Relaxed structures from a DFT study of 2H-MoTe2 (P63/mmc) with Re on 3.12% of the Mo sites (4.1×10²⁰ cm⁻³); bulk layered crystal, periodic array of neutral dopants, at the undoped r2SCAN+rVV10 lattice

They can include metastable forms, forms that only their symmetry keeps from distorting, and reference structures, such as a clean host or a free molecule. Many lattices were held, and may come from another functional.

A doped cell (31 Mo, 1 Re and 64 Te atoms, net moment 1 μB), relaxed in r2SCAN+rVV10 on the undoped crystal's lattice:
96
Lattice="7.0844 -12.2706 0 -7.0844 -12.2706 0 0 0 -14.1809" pbc="T T T"
Te 0 -20.387 -12.474
Te -3.531 -14.319 -12.457
Te 3.531 -14.319 -12.457
Te 0 -2.07 -12.451
Te -1.772 -17.369 -12.432
Te 1.772 -17.369 -12.432
Te 0 -14.297 -12.418
Te -5.372 -11.246 -12.356
Te -1.783 -11.238 -12.438
Te 1.783 -11.238 -12.438
Te 5.372 -11.246 -12.356
Te -3.55 -8.171 -12.437
Te 0 -8.178 -12.422
Te 3.55 -8.171 -12.437
Te -1.776 -5.111 -12.431
Te 1.776 -5.111 -12.431
Re 0 -22.302 -10.636
Mo -1.75 -19.419 -10.636
Mo 1.75 -19.419 -10.636
Mo 0 -16.355 -10.636
Mo -3.535 -16.345 -10.636
Mo 3.535 -16.345 -10.636
Mo -5.306 -13.387 -10.636
Mo 5.306 -13.387 -10.636
Mo -1.794 -13.279 -10.636
Mo 1.794 -13.279 -10.636
Mo -3.535 -10.203 -10.636
Mo 0 -10.236 -10.636
Mo 3.535 -10.203 -10.636
Mo -1.784 -7.152 -10.636
Mo 1.784 -7.152 -10.636
Mo 0 -4.097 -10.636
Te 0 -14.297 -8.853
Te -5.372 -11.246 -8.915
Te 5.372 -11.246 -8.915
Te 0 -20.387 -8.797
Te -1.772 -17.369 -8.84
Te 1.772 -17.369 -8.84
Te -3.531 -14.319 -8.815
Te 3.531 -14.319 -8.815
Te -1.783 -11.238 -8.834
Te 1.783 -11.238 -8.834
Te -3.55 -8.171 -8.834
Te 0 -8.178 -8.849
Te 3.55 -8.171 -8.834
Te -1.776 -5.111 -8.841
Te 1.776 -5.111 -8.841
Te 0 -2.07 -8.82
Te 0 -22.495 -5.344
Te -1.772 -19.427 -5.339
Te 1.772 -19.427 -5.339
Te -3.543 -16.361 -5.341
Te 0 -16.358 -5.343
Te 3.543 -16.361 -5.341
Te -5.315 -13.292 -5.342
Te -1.771 -13.292 -5.341
Te 1.771 -13.292 -5.341
Te 5.315 -13.292 -5.342
Te -3.545 -10.227 -5.344
Te 0 -10.226 -5.341
Te 3.545 -10.227 -5.344
Te -1.771 -7.159 -5.343
Te 1.771 -7.159 -5.343
Te 0 -4.093 -5.342
Mo 0 -20.452 -3.545
Mo -1.77 -17.38 -3.545
Mo 1.77 -17.38 -3.545
Mo -3.543 -14.315 -3.545
Mo 0 -14.315 -3.545
Mo 3.543 -14.315 -3.545
Mo -5.315 -11.246 -3.545
Mo -1.774 -11.248 -3.545
Mo 1.774 -11.248 -3.545
Mo 5.315 -11.246 -3.545
Mo -3.541 -8.183 -3.545
Mo 0 -8.18 -3.545
Mo 3.541 -8.183 -3.545
Mo -1.771 -5.115 -3.545
Mo 1.771 -5.115 -3.545
Mo 0 -2.047 -3.545
Te -1.772 -19.427 -1.751
Te 1.772 -19.427 -1.751
Te 0 -22.495 -1.747
Te -3.543 -16.361 -1.749
Te 0 -16.358 -1.747
Te 3.543 -16.361 -1.749
Te -5.315 -13.292 -1.749
Te -1.771 -13.292 -1.749
Te 1.771 -13.292 -1.749
Te 5.315 -13.292 -1.749
Te -3.545 -10.227 -1.746
Te 0 -10.226 -1.75
Te 3.545 -10.227 -1.746
Te -1.771 -7.159 -1.748
Te 1.771 -7.159 -1.748
Te 0 -4.093 -1.749

A doped cell (31 Mo, 1 Re and 64 Te atoms, net moment 0.7 μB), relaxed in r2SCAN+rVV10 on the undoped crystal's lattice:
96
Lattice="7.0844 -12.2706 0 -7.0844 -12.2706 0 0 0 -14.1809" pbc="T T T"
Te 0 -20.463 -12.401
Te -1.772 -17.382 -12.437
Te 1.772 -17.382 -12.437
Te -3.542 -14.317 -12.437
Te 0 -14.316 -12.424
Te 3.542 -14.317 -12.437
Te -5.324 -11.242 -12.401
Te -1.77 -11.248 -12.437
Te 1.77 -11.248 -12.437
Te 5.324 -11.242 -12.401
Te -3.534 -8.176 -12.444
Te 0 -8.181 -12.431
Te 3.534 -8.176 -12.444
Te -1.771 -5.113 -12.431
Te 1.771 -5.113 -12.431
Te 0 -2.055 -12.444
Re 0 -22.496 -10.636
Mo -1.796 -19.421 -10.636
Mo 1.796 -19.421 -10.636
Mo -3.537 -16.358 -10.636
Mo 0 -16.371 -10.636
Mo 3.537 -16.358 -10.636
Mo -5.319 -13.318 -10.636
Mo -1.78 -13.288 -10.636
Mo 1.78 -13.288 -10.636
Mo 5.319 -13.318 -10.636
Mo -3.524 -10.208 -10.636
Mo 0 -10.232 -10.636
Mo 3.524 -10.208 -10.636
Mo -1.773 -7.159 -10.636
Mo 1.773 -7.159 -10.636
Mo 0 -4.088 -10.636
Te 0 -20.463 -8.87
Te -5.324 -11.242 -8.87
Te 5.324 -11.242 -8.87
Te -1.772 -17.382 -8.834
Te 1.772 -17.382 -8.834
Te -3.542 -14.317 -8.834
Te 0 -14.316 -8.847
Te 3.542 -14.317 -8.834
Te -1.77 -11.248 -8.834
Te 1.77 -11.248 -8.834
Te -3.534 -8.176 -8.828
Te 0 -8.181 -8.841
Te 3.534 -8.176 -8.828
Te -1.771 -5.113 -8.841
Te 1.771 -5.113 -8.841
Te 0 -2.055 -8.828
Te 0 -22.496 -5.344
Te -1.77 -19.429 -5.342
Te 1.77 -19.429 -5.342
Te -3.542 -16.361 -5.342
Te 0 -16.361 -5.342
Te 3.542 -16.361 -5.342
Te -5.313 -13.292 -5.342
Te -1.771 -13.293 -5.342
Te 1.771 -13.293 -5.342
Te 5.313 -13.292 -5.342
Te -3.543 -10.226 -5.342
Te 0 -10.226 -5.342
Te 3.543 -10.226 -5.342
Te -1.771 -7.158 -5.342
Te 1.771 -7.158 -5.342
Te 0 -4.091 -5.342
Mo 0 -20.453 -3.545
Mo -1.771 -17.383 -3.545
Mo 1.771 -17.383 -3.545
Mo -3.542 -14.315 -3.545
Mo 0 -14.316 -3.545
Mo 3.542 -14.315 -3.545
Mo -5.316 -11.247 -3.545
Mo -1.771 -11.249 -3.545
Mo 1.771 -11.249 -3.545
Mo 5.316 -11.247 -3.545
Mo -3.542 -8.18 -3.545
Mo 0 -8.18 -3.545
Mo 3.542 -8.18 -3.545
Mo -1.771 -5.113 -3.545
Mo 1.771 -5.113 -3.545
Mo 0 -2.046 -3.545
Te 0 -22.496 -1.747
Te -1.77 -19.429 -1.748
Te 1.77 -19.429 -1.748
Te -3.542 -16.361 -1.748
Te 0 -16.361 -1.748
Te 3.542 -16.361 -1.748
Te -5.313 -13.292 -1.748
Te -1.771 -13.293 -1.748
Te 1.771 -13.293 -1.748
Te 5.313 -13.292 -1.748
Te -3.543 -10.226 -1.748
Te 0 -10.226 -1.748
Te 3.543 -10.226 -1.748
Te -1.771 -7.158 -1.748
Te 1.771 -7.158 -1.748
Te 0 -4.091 -1.748
